SnNi₂O₅ [Cc, monoclinic] / r2SCAN+U+rVV10 / total magnetic moment per atom 0.0 μB per atom
As₂PoTe₂ [R3̄m, rhombohedral] / r2SCAN+D4 / mass density 6.98 g/cm^3 / formation energy with respect to competing phases 70 meV atom⁻¹
Zr3OsB4 [Pmmm] / r²SCAN / V/N 12 Å³/atom
V₂SiO₄ [Imma, orthorhombic], double counting: following, bands: r2scan, kelvin: 600 / r2SCAN+DMFT at 600 K, paramagnetic / computed energy gap of the paramagnetic state from dynamical mean-field theory 3.0 eV / largest long-lived local moment along one axis in paramagnetic DMFT 2.93 μ_B / largest unscreened (instantaneous) local moment along one axis within DMFT 2.99 μ_B
AlO₂H [Pmn2₁, orthorhombic], (010) face / r2SCAN+rVV10 / ionisation energy 5.2 eV
Cu₃TiP₂ [P3̄m1, trigonal] / r2SCAN+rVV10 / computed VBM–CBM gap 0.0 eV
Zn₂Ca₃S₅ [Pnma, orthorhombic] / r²SCAN / V/N 22 Å³/atom
Al2SiO5 [C2/m] / HSE06 / computed VBM–CBM gap 7.2 eV [experiment: Al2SiO5 (Pnma): band gap = 9.1 eV (single crystal, XPS valence edge plus core-level electron energy loss onset)]
AlZrSc₂ [P4/mmm, tetragonal] / r²SCAN (remark: the magnetic order is undecided) / total magnetic moment per atom 0.0 μB per atom
SnMnZn₂O₆ [P1, triclinic] / r2SCAN+U+rVV10 / V/N 11 Å³/atom
MoTa₄C₄ [P4/nmm, tetragonal] / r²SCAN / formation enthalpy -0.6 eV atom⁻¹
K3MnCrO8 [R3m] / HSE06, on r2SCAN+rVV10's cells / HSE06 bandgap shift for an in-plane strain of +1% 30 meV
Zr₅Y₂O₁₀N₂ [P1̄, triclinic] / diffusion Monte Carlo on cohesion (with LDA's fixed nodes, against r2SCAN) / diffusion Monte Carlo correction to the cohesive energy 0.16 eV atom⁻¹
RbBC₈ [P6̄2m, hexagonal] / HSE06 / computed minimum vertical gap between the valence and conduction bands 0.65 eV
CuHgF8 [P-1] / r²SCAN / elastic shear modulus 9 GPa / E-modulus 23 GPa
MnNiAs [P-62m] / r²SCAN / K_0 118 GPa
GdB₂C [Pbam, orthorhombic], temperature: 300 / Boltzmann equation in PET-OMat, on a structure that the potential relaxed and DFT didn't (remark: without scattering by electrons or spins; metallic, and in good metals electrons carry most of the heat; the lattice part leaves out scattering by electrons, so may be too high) / b-axis lattice thermal conductivity at 300 K (machine-learned interatomic potential, phonon BTE) 41.49 W/m·K / κ_L along c at 300 K (MLIP-BTE) 40.52 W/m·K
CaCu3HfTc3O12 [P21/m] / r2SCAN+U / mass density 6.88 g/cm^3 / formation energy with respect to competing phases 21 meV atom⁻¹
NiFe2Cl6 [P2/m] / r2SCAN+U+rVV10 / formation enthalpy -1.0 eV atom⁻¹
TiGeF₆ [R3̄, rhombohedral] / r²SCAN / mass density 2.79 g/cm^3 / formation energy with respect to competing phases -4 meV atom⁻¹ / atomisation energy per atom 4.80 eV atom⁻¹
Y3AcAu4Sn4 [P-43m] / HSE06 / computed VBM–CBM gap 0.2 eV
Bi₃SbTe₆ [R3m, rhombohedral] / r2SCAN+rVV10 / formation enthalpy -0.2 eV atom⁻¹
Rh₁₃La₈C₆ [P1, triclinic] / the learned potential PET-MAD, at its own relaxed structure and not DFT's / mean atomic volume of the MLFF-optimized structure 17.72 Å³/atom / formation energy from a machine learning potential at its own optimized geometries -0.454 eV atom⁻¹ / machine-learned force field energy above the hull of competing phases at MLFF-optimised geometries 154 meV atom⁻¹
Mn₃BaS₄ [Pma2, orthorhombic] / r²SCAN / total magnetic moment per atom 0.0 μB per atom
NbAgSiS₄ [Pnma, orthorhombic] / r2SCAN+rVV10 / formation enthalpy -0.7 eV atom⁻¹
V₆YS₈ [R3̄, rhombohedral] / PBEsol / formation enthalpy -1.2 eV atom⁻¹
AlGa₃Li₄Ge₄ [I4̄2m, tetragonal] / r²SCAN / total magnetic moment per atom 0.0 μB per atom
Fe₃MnTi₂ [R3̄m, rhombohedral], double counting: fixed, kelvin: 600 / r2SCAN+DMFT at 600 K with a fixed double counting, paramagnetic / DMFT gap in the paramagnetic phase 0.0 eV
MnWNb₂ [Fm3̄m, cubic] / revTPSS (remark: the magnetic order is undecided) / largest atom-resolved magnetic moment 0.17 μ_B / saturation magnetic polarisation J_s 0.02 T / absolute value of the spin polarization at E_F 3 % / energy of the lowest non-ferromagnetic order relative to the ferromagnetic state 0.0 meV per magnetic atom
MnHfB₂O₆ [R3̄, rhombohedral] / r2SCAN+U / total magnetic moment per atom 0.0 μB per atom
PtPd₄CoTiSc [P4/mmm, tetragonal], double counting: fixed, bands: r2scan, kelvin: 600 / r2SCAN+DMFT at 600 K with a fixed double counting / share of the density of states projected onto magnetic ions at the poorer gap edge in dynamical mean-field theory (0 if there is no gap or a wide band sets it) 0.00 %
orthorhombic MgGeN2 [Pna21] / r2SCAN+rVV10 / elastic shear modulus 91 GPa / E-modulus 231 GPa